Calculated properties

bcc In; AM05; cell volume per atom: 25.8 Å³ per atom [expt.: In (I4/mmm): volume 26.14 Å³/atom (diffraction)]
HfTi2Pt4Sb4 in C2; AM05; calculated band gap: 0.71 eV